Computed values

[PBEsol] orthorhombic CaPb₂Te₃ (calcium lead telluride) [Immm, no. 71], +1% [010] uniaxial strain: m_h* (harmonic average over directions) = 0.149 mₑ, total energy per atom referenced to zero strain = 1.050 meV atom⁻¹, uniaxial normal stress (compression negative) = 1.080 GPa
[PET-MAD-S 1.6 (machine-learned potential)] η-AuSn₄ [Ccce, no. 68], +1% [010] uniaxial strain: volume per atom = 25.7 Å³ per atom; vs experiment: unstrained AuSn4 (Aea2): volume 24.84 Å³/atom (diffraction)
[PBEsol+SOC] cubic Mn₇Fe intermetallic [Fm3̄m, no. 225]: mean density of states in a window of roughly ±0.2 eV centred on E_F = 1.450 states/eV per atom
[PBEsol] monoclinic Al₂B₄PAs₅ [Cm, no. 8]: electron effective mass m* = 0.31 mₑ
[PET-MAD-S 1.6+D3(BJ) (machine-learned potential)] tetragonal K₂CaH₄ (potassium calcium hydride) [I4/mmm, no. 139] (remark: without LO-TO splitting): highest Γ-point phonon frequency = 1312 cm⁻¹
[HSE06] orthorhombic Y₃Ni₄Si₄ (yttrium nickel silicide) [Immm, no. 71]: mean density of states in a window of roughly ±0.4 eV centred on E_F = 0.356 states/eV per atom
[PET-OMAD-S (machine-learned potential)] monoclinic Au₈AgSi₂ (gold silver silicide) [C2/m, no. 12] (remark: without LO-TO splitting): highest Γ-point phonon frequency = 329 cm⁻¹
[HISS] triclinic C₇H₅NS₅ [P1̄, no. 2], -1.5% [100] uniaxial strain: computed minimum direct band gap = 2.187 eV
[PBEsol] trigonal zinc sulfide (ZnS) [P3m1, no. 156], at 6 GPa: computed minimum direct band gap = 2.377 eV; vs experiment: ZnS (sphalerite, F-43m) at ambient pressure: band gap 3.6 eV
[r²SCAN] tetragonal ZrPt₆Cu intermetallic [P4/mmm, no. 123], at 8 GPa: optical reflectivity at a wavelength of 589 nm = 58.23 %, index of refraction n for 589 nm light = 4.396, imaginary refractive index (589 nm) = 3.602, index of refraction n for 193 nm light = 1.280, imaginary refractive index (193 nm) = 1.906
[MACE-MPA-0 (machine-learned potential)] rhombohedral Hf₂AlN (hafnium aluminum nitride) [R3̄m, no. 166]: arithmetic mean of the Voigt and Reuss shear moduli = 72.94 GPa, Hill-averaged Young's modulus = 190.6 GPa, elastic tensor component C11 = 262.0 GPa, elastic tensor component C12 = 89.69 GPa, elastic tensor component C13 = 125.4 GPa, elastic tensor component C33 = 276.1 GPa
[r²SCAN] rhombohedral CaCuAl₄Ge₂ (calcium copper aluminum germanide) [R3̄m, no. 166]: ΔE_f = -0.37 eV per atom